Simulation summary

In the lab, Cs2MoCl6 (Fm-3m) shows a volume of 29.58 Å³/atom (293 K, diffraction). MACE-MPA-0 (machine-learned potential) gives vacancy-ordered double perovskite Cs2MoCl6 (Fm-3m) a cell volume per atom of 34.8 Å^3/atom.
HSE06 hybrid DFT predicts that tetragonal scandium indium nitride (ScInN2) (P4/mmm) has a calculated electronic band gap of 1.67 eV.
r²SCAN+D3(BJ) predicts that monoclinic Bi2Sb4SeTe8 (Cm) (biaxially strained by +4.5% in the (100) plane) has a first-shell Sb bond distance (max.) of 3.257 angstrom and an ε⊥ (normal to the (100) plane) of -4.719 %.
PET-OMat-S (machine-learned potential) gives hexagonal tungsten molybdenum nitride (WMo2N3) (P-6m2) a C44 of 277.0 GPa, a Poisson's ratio (Hill) of 0.241, a longitudinal sound speed in the polycrystalline material of 7.482 km s⁻¹, a transverse sound velocity vt of the polycrystalline aggregate of 4.369 km s⁻¹ and a Debye temperature from elastic constants of 667.4 K.
DFT (PBE) predicts that monoclinic zirconium titanium nitride (Zr2TiN3) (P2/m) has a ⟨dNN⟩ (Zr site, 6-fold coordination) of 2.263 angstrom.
PET-MAD-S 1.6 (machine-learned potential) gives orthorhombic Sn5GeSi4 (Imm2) a formation energy of 0.13 eV per atom.
PET-OMat-S (machine-learned potential) gives PtCuAl (Imma) a cell volume per atom of 14.9 Å^3/atom.
DFT (PBE) predicts that a 2D slab of WMoTe2S2 (under an in-plane biaxial strain of +4.8%) has an average nearest-neighbor distance ⟨dNN⟩ of 2.569 angstrom, a thickness d from the bottommost to the topmost atom of 3.366 angstrom, a smallest first-neighbour distance of sulfur of 2.393 angstrom and a first-shell S bond distance (max.) of 2.437 angstrom.
Experimentally, In2O3 (Ia-3) has a volume of 12.94 Å³/atom (diffraction). DFT (PBE) predicts that bixbyite In2O3 (Ia-3) has a cell volume per atom of 13.5 Å^3/atom.
DFT (PBEsol) predicts that IrPt3Si4 (Pm) has a cell parameter a of 5.489 angstrom, a b of 3.591 angstrom, a c-axis length of 5.967 angstrom, a crystallographic density Dx of 12.57 g cm⁻³, an average nearest-neighbor distance ⟨dNN⟩ of 2.412 angstrom and a lattice angle β of the conventional cell of 90.32 degrees.
DFT-LDA predicts that hexagonal tungsten molybdenum selenide (WMoSe4) (P-6m2) has an electron effective mass of 0.47 m_0.
Experiment gives BaSe (Fm-3m) at ambient pressure a volume of 35.94 Å³/atom (diffraction). LAK predicts that B1 barium selenide (P = 1.5 GPa) has a cell volume per atom of 36.9 Å^3/atom.
DFT (PBE) predicts that rhombohedral iron cobalt sulfide (Fe3Co3S8) (R-3m) (biaxially strained by +3% in the (0001) plane) (remark: doubtful) has a cell volume per atom of 15.0 Å^3/atom.
Experiment gives GaTe (P63/mmc) a = 4.06, c = 16.96 Å (GaS type). Experiment gives GaTe (monoclinic, C2/m) a density of 5.44 g/cm³. PBE+D3(BJ) predicts that hexagonal gallium telluride has a crystallographic density Dx of 5.476 g cm⁻³, an average nearest-neighbor distance ⟨dNN⟩ of 2.563 angstrom, a cell parameter a of 4.073 angstrom, a c-axis length of 16.66 angstrom and a ⟨dNN⟩ (Te site, 3-fold coordination) of 2.679 angstrom.
PET-MAD-S 1.6 (machine-learned potential) predicts that rhombohedral In2CS (R3m) (remark: without LO-TO splitting) has a maximum zone-center phonon frequency (no LO-TO splitting) of 546 cm^-1.
MACE-MPA-0 (machine-learned potential) gives monoclinic LaAsTe3 (P2_1/m) (+3% strain applied along the [100] axis) (remark: doubtful: it relaxed to a cell whose proportions differ from the given one's by over 8%) a total energy per atom referenced to zero strain of 5.432 meV per atom and a uniaxial stress σ (positive in tension) of 1.814 GPa.
SevenNet-0 (machine-learned potential) predicts that tetragonal potassium nickel trifluoride (P4/mmm) (P = 1.5 GPa) has a cell volume per atom of 13.2 Å^3/atom.
PW91 gives Sn2Se3Te (P3m1) a N(E) within ~0.4 eV of EF of 0.456 states/eV per atom.
Experimentally, BN (hexagonal layered, P63/mmc) has a smallest direct gap of 6.36 eV (film, 300 K, photocurrent excitation spectroscopy). GW (G0W0@LDA) gives h-BN (P63/mmc) (+1.5% uniaxial strain along [1-100], other dimensions held) a calculated direct gap Eg,dir of 4.863 eV.
PBE+D3(BJ) predicts that monoclinic hafnium platinum selenide (HfPtSe4) (P2/m) (biaxially strained by +0.8% in the (100) plane) has a total energy per atom referenced to zero strain of 0.926 meV per atom and a mean in-plane normal stress in the tension-positive convention of 0.914 GPa.
DFT (PBE) predicts that cubic cesium gold indium bromide (Cs2AuInBr6) (Fm-3m) (using the Rb2AuInBr6 cell parameters) (remark: without LO-TO splitting) has a maximum zone-center phonon frequency (no LO-TO splitting) of 150 cm^-1.
DFT (PBEsol) gives trigonal Al3P2As (P3m1) a directionally averaged hole effective mass (harmonic mean) of 0.308 m_0, a GH of 43.61 GPa, an E_VRH of 111.1 GPa, a C11 of 148.6 GPa and a C12 of 52.98 GPa.
DFT (PBEsol) predicts that TaMoCo2 (Cmmm) has a cell parameter a of 5.340 angstrom, a b of 7.252 angstrom, a c-axis length of 2.688 angstrom, a crystallographic density Dx of 12.59 g cm⁻³ and an average nearest-neighbor distance ⟨dNN⟩ of 2.622 angstrom.
DFT (PBE) gives RuCuGa4 (Pmmm) a N(E) within ~0.2 eV of EF of 0.350 states/eV per atom.